* Mn6FeGaC2 (Fm-3m): MACE-MPA-0 (machine-learned potential) cell volume per atom 11.1 Å³/atom
* KMnF2Cl2 (P4/mmm): PBEsol+DMFT theoretical E_g 0.00 eV
* Mn3Fe7Co2Pd2 (P4mm), fixed Mn3Fe7Pt2Pd2 cell: HISS electronic DOS in a window of about ±0.4 eV centered on the Fermi energy 0.350 states/eV per atom, spin polarization around the Fermi energy -44.08 %, max. atomic spin moment m_s 3.872 μB
* C14H8Fe2N6O4S4 (P-1), at 8 GPa: PBEsol+DMFT theoretical E_g 0.51 eV
* Ag2PuCl6 (C2/m): r²SCAN (remark: doubtful) lowest zone-center optical phonon frequency (negative if imaginary) 37.17 cm^-1
* Ca2Pt2GaSn3 (Cm), at 0.5 gigapascals: GGA-PBEsol cell volume per atom 21.3 Å³/atom
* ZrWMo2S8 (P-6m2): rev-vdW-DF2 ΔH_f -1.07 eV atom⁻¹
* Y3ScIn4O12 (Pm): MACE-MPA-0 (machine-learned potential) cell volume per atom 13.2 Å³/atom
* CsKMoOF5 (Imm2), (010) in-plane biaxial strain of +1%: HSE unit-cell parameter a 6.439 Å, b lattice parameter 6.282 Å, length of lattice vector c 9.352 Å, ρ_calc 3.327 g/cm^3, avg. NN distance r_NN 2.131 Å, shortest center-to-vertex distance in the Cs coordination polyhedron 3.141 Å
* HfNb2MoAs4 (Pmm2): SCAN (remark: doubtful: it includes the strain energy of another functional's geometry) ΔH_f -0.68 eV atom⁻¹
* SrLaGaO4 (I4mm): WC theoretical direct gap E_g,dir 3.522 eV
* VSSe (Cm), in the ferromagnetic phase: rev-vdW-DF2 ΔH_f -0.88 eV atom⁻¹
* CeAgCd (P-62m), fixed CeCuCd cell: GGA-PBEsol theoretical E_g 0.00 eV
* H8TiN2F6 (P-3m1), at 1 gigapascals: HSE06+D3 (remark: doubtful: two programs disagree under rev-vdW-DF2) maximum first-shell F–neighbour separation r_max 2.369 Å
* Nb5W2 (R-3m): HSE cell volume per atom 17.2 Å³/atom
* Ba2Mg2SiGe (Pmc21): vdW-DF3-opt1 (remark: doubtful: it includes the strain energy of another functional's geometry) ΔH_f -0.49 eV atom⁻¹
* NbNi2Al8 (Immm): DFT-LDA (remark: doubtful: the average over energy may be far from the value at the Fermi level itself, and can even change the other way) electronic DOS in a window of about ±0.4 eV centered on the Fermi energy 0.320 states/eV per atom
* Mn4SnSe8 (R-3m), in the ferromagnetic phase: r²SCAN cell volume per atom 24.1 Å³/atom
* IrGa2O6 (Pnnm), +2% strain along [100], no Poisson relaxation: r²SCAN avg. NN distance r_NN 1.937 Å, shortest center-to-vertex distance in the Ir coordination polyhedron 1.930 Å, maximum first-shell Ir–neighbour separation r_max 1.954 Å
* YS2 (C2/m): GGA-PBEsol lowest zone-center optical phonon frequency (negative if imaginary) 85.09 cm^-1, ε_∞ (isotropic average) 7.274, directionally averaged long-wavelength refractive index 2.697
* SrCaOsH6 (F-43m): MACE-MPA-0 (machine-learned potential) ΔH_f -0.63 eV atom⁻¹
* Cd5Zn2Se2Te5 (R3m): HSE theoretical direct gap E_g,dir 1.075 eV
* CuFeO2 (C2/m), (001) in-plane biaxial strain of +2.4%: MS2 max. atomic spin moment m_s 1.032 μB [observed: unstrained CuFeO2 (C2/m): ordered moment = 4.17 μB (for Fe, 4 K, neutron powder diffraction)]
* MnAl2Pb (P63/mmc): r²SCAN-L (remark: doubtful) total magnetic moment per atom 0.34 Bohr magnetons per atom
* KNiCl3 (Pm-3m), fixed KHgCl3 cell: r²SCAN total magnetic moment per atom 0.40 Bohr magnetons per atom
* HfNbS3Te (P3m1), +0.75% axial strain in the [1-100] direction: MS-B86bl (remark: doubtful) electronic DOS in a window of about ±0.2 eV centered on the Fermi energy 0.525 states/eV per atom
* PbAl2O4 (P21/m), fixed CaAl2O4 cell: EV93 theoretical E_g 3.36 eV
* MnHgI2 (C2/m): PBEsol+U theoretical E_g 2.41 eV
* HfPd (Pmma): SCAN cell volume per atom 17.6 Å³/atom
* α-Mn2O3 (Ia-3): r²SCAN ΔH_f -2.08 eV atom⁻¹ [observed: formation enthalpy = -971.1 kJ/mol, or -2.013 eV/atom (cubic, 293 K)]
* Li2HgSiS3Se (Cc): r²SCAN ΔH_f -0.95 eV atom⁻¹
* In3P2Sb (I4/mmm), at 2 gigapascals: vdW-DF2 electronic DOS in a window of about ±0.2 eV centered on the Fermi energy 0.677 states/eV per atom